According to r2SCAN meta-GGA, Sr2SnO4 in P21/m (on the lattice of Sr2GeO4) (remark: without LO-TO splitting) has a highest Γ-point phonon frequency of 779 cm-1.
According to PET-OMAD-S (machine-learned potential), ordered GaAs0.5Sb0.5 in P3m1, #156 (under 2 GPa) (remark: without LO-TO splitting) has a highest Γ-point phonon frequency of 256 cm-1.
According to r2SCAN meta-GGA, WGe2 in I4/mmm, #139 (+1.5% [100] uniaxial strain, lateral dimensions fixed) (remark: without LO-TO splitting) has a highest Γ-point phonon frequency of 269 cm-1.
According to r2SCAN meta-GGA, CuPd2Mg in Fm-3m, #225 (remark: without LO-TO splitting) has a highest Γ-point phonon frequency of 287 cm-1.
At the PET-OMAD-S (machine-learned potential) level, AgPt2Ru in P4/mmm, #123 (remark: without LO-TO splitting) shows a highest Γ-point phonon frequency of 225 cm-1.
At the PET-OMAD-S (machine-learned potential) level, AlMgBa in I4/mmm, #139 ([110] axis strained uniaxially by +2%) (remark: without LO-TO splitting) shows a highest Γ-point phonon frequency of 288 cm-1.
At the r²SCAN+D3(BJ) level, ordered PtSe1.5Te0.5 in P3m1, #156 (remark: without LO-TO splitting) shows a highest Γ-point phonon frequency of 222 cm-1.
At the PET-OMAD-S+D3(BJ) (machine-learned potential) level, CuAu-ordered GaCuS2 in P-4m2, #115 (remark: without LO-TO splitting) shows a highest Γ-point phonon frequency of 349 cm-1. As measured, GaCuS2 (chalcopyrite, I-42d) has a highest zone-centre phonon of 372 cm⁻¹ (Raman spectroscopy).
According to r2SCAN meta-GGA, Au2ScSi2 in I4/mmm, #139 (remark: without LO-TO splitting) has a highest Γ-point phonon frequency of 531 cm-1.
At the DFT (PBEsol) level, dolomite-type BaB2TiO6 in R-3, #148 (remark: without LO-TO splitting) shows a highest Γ-point phonon frequency of 1221 cm-1.
According to HSE06 hybrid DFT, ordered Mo0.75W0.25 in Fm-3m, #225 (remark: without LO-TO splitting) has a highest Γ-point phonon frequency of 238 cm-1.
At the r2SCAN meta-GGA level, BaCa4Cd in P4/mmm (-3% biaxial strain in the (001) plane) (remark: without LO-TO splitting) shows a highest Γ-point phonon frequency of 159 cm-1.
At the r2SCAN meta-GGA level, PtCo3Sc2 in R-3m, #166 (remark: without LO-TO splitting) shows a highest Γ-point phonon frequency of 322 cm-1.
At the optB86b-vdW level, SiSSe in Ima2, #46 (under 8 GPa) (remark: without LO-TO splitting) shows a highest Γ-point phonon frequency of 587 cm-1.
At the DFT (PBEsol) level, Cd3BeS4 in I-42m, #121 (using the BeCd3Se4 cell parameters) (remark: without LO-TO splitting) shows a highest Γ-point phonon frequency of 381 cm-1.
At the DFT (PBEsol) level, AlGaTi4N2 in P-6m2, #187 (remark: without LO-TO splitting) shows a highest Γ-point phonon frequency of 617 cm-1.
At the GFN1-xTB (tight binding) level, 2H-WSe2 in P63/mmc (+3.6% shear strain between [11-20] and [1-100]) (remark: without LO-TO splitting) shows a highest Γ-point phonon frequency of 311 cm-1. Measurements on unstrained WSe2 (P63/mmc) find a highest zone-centre phonon of 310 cm⁻¹ (resonant Raman scattering).
At the DFT (PBEsol) level, Pt2Ge3SeTe4 in Imm2 (remark: without LO-TO splitting) shows a highest Γ-point phonon frequency of 156 cm-1.
At the r2SCAN meta-GGA level, PbCd2S2Se in P1, #1 (using the Cd2HgS2Se cell parameters) (remark: without LO-TO splitting) shows a highest Γ-point phonon frequency of 268 cm-1.
At the PET-MAD-S 1.6 (machine-learned potential) level, Rb2PbZnF6 in Fm-3m (remark: without LO-TO splitting) shows a highest Γ-point phonon frequency of 486 cm-1.
According to PET-OMat-S (machine-learned potential), MgLaAlPb2 in P3m1 (remark: without LO-TO splitting) has a highest Γ-point phonon frequency of 209 cm-1.
According to HSE06 hybrid DFT, TiZrBa2N4 in P4mm, #99 (+2.4% biaxial strain parallel to (001), zero out-of-plane strain) (remark: without LO-TO splitting) has a highest Γ-point phonon frequency of 806 cm-1.
According to PET-OMat-S (machine-learned potential), quaternary Heusler SnNiCoMn (remark: without LO-TO splitting) has a highest Γ-point phonon frequency of 225 cm-1.
According to DFT (PBEsol), TiLaN2 in R-3m, #166 (remark: without LO-TO splitting) has a highest Γ-point phonon frequency of 584 cm-1.
At the MACE-MPA-0+D3(BJ) (machine-learned potential) level, H4GeNCl3 in R3, #146 (under 1 GPa) (remark: without LO-TO splitting) shows a highest Γ-point phonon frequency of 3276 cm-1.
At the PET-OMat-S (machine-learned potential) level, ScYNa2S4 in P-3m1, #164 (remark: without LO-TO splitting) shows a highest Γ-point phonon frequency of 341 cm-1.
According to r²SCAN+D3(BJ), Ga2InTe2Se in Cm, #8 (remark: without LO-TO splitting) has a highest Γ-point phonon frequency of 281 cm-1.
According to DFT (PBEsol), L12 Co3Nb in Pm-3m, #221 (remark: without LO-TO splitting) has a highest Γ-point phonon frequency of 265 cm-1.
At the HISS level, arsenopyrite-type FeAsTe ([010] axis strained uniaxially by -3%) (remark: without LO-TO splitting) shows a highest Γ-point phonon frequency of 368 cm-1.
At the DFT (PBEsol) level, Ta4MnCo in I422 (remark: without LO-TO splitting) shows a highest Γ-point phonon frequency of 299 cm-1.
At the DFT (PBEsol) level, Au2Al2SeS3 in Cm (remark: without LO-TO splitting) shows a highest Γ-point phonon frequency of 418 cm-1.
According to DFT (PBEsol), In2CuAgSe4 in I-4, #82 (under 4 GPa) (remark: without LO-TO splitting) has a highest Γ-point phonon frequency of 232 cm-1.